Calculated properties

Within r2SCAN+U+rVV10, NiMgGeO4 [Imma] is found to have a site magnetic moment (max.) of 1.69 μB, a μ_0M_s of 0.00 T and an energetic preference for ferromagnetism over the lowest-lying alternative ordering of -8 meV per magnetic atom.

Within r2SCAN+U, MoPO4 [Cmcm] is found to have a site magnetic moment (max.) of 1.76 μB, a μ_0M_s of 0.00 T and an energetic preference for ferromagnetism over the lowest-lying alternative ordering of -26 meV per magnetic atom.

Os2O3Br4 [Pmmm] was studied in r2SCAN+rVV10, where its site magnetic moment (max.) equals 0.38 μB, its μ_0M_s equals 0.00 T, its abs((N_↑ − N_↓)/(N_↑ + N_↓)) at EF equals 0.00 % and its energetic preference for ferromagnetism over the lowest-lying alternative ordering equals -25 meV per magnetic atom.

Within r2SCAN meta-GGA, Ta2Sc5B12 [Immm] (remark: the magnetic order is undecided) is found to have a site magnetic moment (max.) of 0.25 μB, a μ_0M_s of 0.00 T, an abs((N_↑ − N_↓)/(N_↑ + N_↓)) at EF of 0.00 % and an energetic preference for ferromagnetism over the lowest-lying alternative ordering of -1 meV per magnetic atom.

Mn2AgLaSr3O9 [P321] was studied in r2SCAN meta-GGA, where its site magnetic moment (max.) equals 2.47 μB, its μ_0M_s equals 0.00 T and its energetic preference for ferromagnetism over the lowest-lying alternative ordering equals -9 meV per magnetic atom.

WCuO4 [P21/c] was studied in r2SCAN+U (remark: the magnetic order is undecided), where its site magnetic moment (max.) equals 0.76 μB, its μ_0M_s equals 0.13 T and its energetic preference for ferromagnetism over the lowest-lying alternative ordering equals 0.0 meV per magnetic atom. Experiment gives WCuO4 (P-1) an ordered moment of 0.67 μB (for Cu).

Within r2SCAN+U, PdMn2O6 [P-31m] is found to have a site magnetic moment (max.) of 2.51 μB, a μ_0M_s of 0.00 T and an energetic preference for ferromagnetism over the lowest-lying alternative ordering of -27 meV per magnetic atom.

Within r2SCAN meta-GGA, Al3Fe6MnV2 [Immm] is found to have a site magnetic moment (max.) of 2.61 μB, a μ_0M_s of 0.00 T and an energetic preference for ferromagnetism over the lowest-lying alternative ordering of -23 meV per magnetic atom.

Within r2SCAN+U, WNpO6 [R-3] is found to have a site magnetic moment (max.) of 1.01 μB, a μ_0M_s of 0.00 T and an energetic preference for ferromagnetism over the lowest-lying alternative ordering of -3 meV per magnetic atom.

Within r2SCAN+U, NpAcO4 [R-3m] (remark: the magnetic order is undecided) is found to have a site magnetic moment (max.) of 1.85 μB, a μ_0M_s of 0.26 T and an energetic preference for ferromagnetism over the lowest-lying alternative ordering of 0.0 meV per magnetic atom.

Within r2SCAN+U, Mo5GdO8 [P21/c] is found to have a site magnetic moment (max.) of 6.87 μB, a μ_0M_s of 0.00 T and an energetic preference for ferromagnetism over the lowest-lying alternative ordering of -269 meV per magnetic atom.

VBa3O5 [I4/mcm] was studied in r2SCAN+U (remark: the magnetic order is undecided), where its site magnetic moment (max.) equals 0.71 μB, its μ_0M_s equals 0.00 T and its energetic preference for ferromagnetism over the lowest-lying alternative ordering equals 0.0 meV per magnetic atom.

Within GGA-PBEsol, MnY2O5 [C2/m] is found to have a site magnetic moment (max.) of 2.36 μB, a μ_0M_s of 0.00 T and an energetic preference for ferromagnetism over the lowest-lying alternative ordering of -8 meV per magnetic atom.

CoMgYSrO6 [Pc] was studied in r2SCAN meta-GGA (remark: the magnetic order is undecided), where its site magnetic moment (max.) equals 1.32 μB, its μ_0M_s equals 0.21 T, its abs((N_↑ − N_↓)/(N_↑ + N_↓)) at EF equals 100 % and its energetic preference for ferromagnetism over the lowest-lying alternative ordering equals 0.5 meV per magnetic atom.

MnCs3O4 [I-42m] was studied in r2SCAN+U (remark: the magnetic order is undecided), where its site magnetic moment (max.) equals 1.57 μB, its μ_0M_s equals 0.12 T and its energetic preference for ferromagnetism over the lowest-lying alternative ordering equals -0.2 meV per magnetic atom.

Within r2SCAN+U, HfCrSbO6 [P42nm] is found to have a site magnetic moment (max.) of 2.46 μB, a μ_0M_s of 0.00 T and an energetic preference for ferromagnetism over the lowest-lying alternative ordering of -2 meV per magnetic atom.

RbKLiFeF6 [F-43m] was studied in r2SCAN meta-GGA, where its site magnetic moment (max.) equals 4.03 μB, its μ_0M_s equals 0.00 T and its energetic preference for ferromagnetism over the lowest-lying alternative ordering equals -2 meV per magnetic atom.

PtIr2V3 [P4/mmm] was studied in r2SCAN meta-GGA, where its site magnetic moment (max.) equals 0.64 μB, its μ_0M_s equals 0.00 T, its abs((N_↑ − N_↓)/(N_↑ + N_↓)) at EF equals 0.00 % and its energetic preference for ferromagnetism over the lowest-lying alternative ordering equals -6 meV per magnetic atom.

Within r2SCAN meta-GGA, ThGd2SrAs4 [P2/c] (remark: the magnetic order is undecided) is found to have a site magnetic moment (max.) of 7.04 μB, a μ_0M_s of 0.00 T and an energetic preference for ferromagnetism over the lowest-lying alternative ordering of -3 meV per magnetic atom.

Within r2SCAN+U, TiCr3O6 [P1] is found to have a site magnetic moment (max.) of 2.41 μB, a μ_0M_s of 0.23 T and an energetic preference for ferromagnetism over the lowest-lying alternative ordering of -33 meV per magnetic atom.

Ga9Cu4Mn2 [P-3m1] was studied in r2SCAN meta-GGA, where its site magnetic moment (max.) equals 3.02 μB, its μ_0M_s equals 0.00 T, its abs((N_↑ − N_↓)/(N_↑ + N_↓)) at EF equals 0.00 % and its energetic preference for ferromagnetism over the lowest-lying alternative ordering equals -56 meV per magnetic atom.

Within r2SCAN+U, Cr2NiO7 [I41/a] (remark: the magnetic order is undecided) is found to have a site magnetic moment (max.) of 1.66 μB, a μ_0M_s of 0.13 T and an energetic preference for ferromagnetism over the lowest-lying alternative ordering of 0.0 meV per magnetic atom.

Fe4CoNi [P3m1] was studied in r2SCAN meta-GGA, where its site magnetic moment (max.) equals 3.06 μB, its μ_0M_s equals 2.39 T, its abs((N_↑ − N_↓)/(N_↑ + N_↓)) at EF equals 62 % and its energetic preference for ferromagnetism over the lowest-lying alternative ordering equals 128 meV per magnetic atom.

Within r2SCAN+rVV10, ordered NiW0.5Mo0.5Se2Cl2 [P-6m2] (remark: the magnetic order is undecided) is found to have a site magnetic moment (max.) of 1.57 μB, a μ_0M_s of 0.19 T and an energetic preference for ferromagnetism over the lowest-lying alternative ordering of 0.0 meV per magnetic atom.

Within r2SCAN meta-GGA, Ti2GdNaO6 [Cmc21] is found to have a site magnetic moment (max.) of 6.87 μB, a μ_0M_s of 0.00 T and an energetic preference for ferromagnetism over the lowest-lying alternative ordering of -1 meV per magnetic atom.

Pt6Co7 [R-3m] was studied in r2SCAN meta-GGA, where its site magnetic moment (max.) equals 2.15 μB, its μ_0M_s equals 1.11 T, its abs((N_↑ − N_↓)/(N_↑ + N_↓)) at EF equals 69 % and its energetic preference for ferromagnetism over the lowest-lying alternative ordering equals 39 meV per magnetic atom.

Within r2SCAN+U, Ti2O3 [P-1] is found to have a site magnetic moment (max.) of 0.67 μB, a μ_0M_s of 0.00 T and an energetic preference for ferromagnetism over the lowest-lying alternative ordering of -15.4 meV per magnetic atom.

Within r2SCAN meta-GGA, rock-salt MnN [Fm-3m] is found to have a site magnetic moment (max.) of 3.30 μB, a μ_0M_s of 0.00 T, an abs((N_↑ − N_↓)/(N_↑ + N_↓)) at EF of 0.00 % and an energetic preference for ferromagnetism over the lowest-lying alternative ordering of -121 meV per magnetic atom. In the lab, MnN (theta-MnN, tetragonally distorted NaCl type, I4/mmm) shows an ordered moment of 3.3 μB (for Mn, 300 K, neutron powder diffraction).

Within r2SCAN meta-GGA, Ga5CoCu14S20 [I-4] (remark: the magnetic order is undecided) is found to have a site magnetic moment (max.) of 2.20 μB, a μ_0M_s of 0.03 T, an abs((N_↑ − N_↓)/(N_↑ + N_↓)) at EF of 12 % and an energetic preference for ferromagnetism over the lowest-lying alternative ordering of 3 meV per magnetic atom.

Within r2SCAN meta-GGA, Gd2Si3O9 [P63/mcm] is found to have a site magnetic moment (max.) of 6.88 μB, a μ_0M_s of 0.00 T and an energetic preference for ferromagnetism over the lowest-lying alternative ordering of -2 meV per magnetic atom.

TiFe2O5 [Cc] was studied in r2SCAN+U, where its site magnetic moment (max.) equals 3.97 μB, its μ_0M_s equals 0.00 T and its energetic preference for ferromagnetism over the lowest-lying alternative ordering equals -143 meV per magnetic atom.

GaFeN2 [Pna21] was studied in r2SCAN meta-GGA, where its site magnetic moment (max.) equals 3.41 μB, its μ_0M_s equals 0.00 T and its energetic preference for ferromagnetism over the lowest-lying alternative ordering equals -514 meV per magnetic atom.